Computed values

[r²SCANh] BiGaIn2O6 (space group R3): theoretical band gap = 2.7 eV
[mBJ] GeKLaO4 (space group P4/nmm): theoretical band gap = 3.4 eV
[LDA] Fe3O6Te (space group R3): theoretical band gap = 0.0 eV
[HSE06@PBE] α-BH4K (space group F-43m), under uniaxial strain of -1% in the [110] direction: theoretical band gap = 7.4 eV
[PBEsol] Ca3F8Sr (space group Pm-3m), ε = +3% along [111], all other strain components zero: theoretical band gap = 6.8 eV
[B3LYP] S5Se3Sn4 (space group P3m1), -4.5% (0001) biaxial strain: theoretical band gap = 0.9 eV [lab value: unstrained SnS1.25Se0.75 (alloy, P-3m1): optical gap = 1.71 eV (300 K, piezoreflectance)]
[PBE0@PBE] GeO8Si2Zr (space group P3m1): theoretical band gap = 6.7 eV
[SCAN] O8Ti3V (space group C2/m), +5.4% shear, axes [010] and [100] (remark: doubtful: the run may have ended in a false, metastable or unconverged electronic or spin state): theoretical band gap = 0.0 eV
[PBEsol] Mn2FeTe3 (space group R32), -2.25% biaxial strain in the (0001) plane, other dimensions held: theoretical band gap = 0.0 eV
[PBE] L10 PtZn (space group P4/mmm), +2% (001) biaxial strain: theoretical band gap = 0.0 eV
[GLLB-SC] Pb3S2Se (space group I4/mmm), +2.4% (001) biaxial strain, out-of-plane dimension fixed: theoretical band gap = 1.4 eV
[HSE06@PBE] Cl4NRe (space group I4): theoretical band gap = 2.1 eV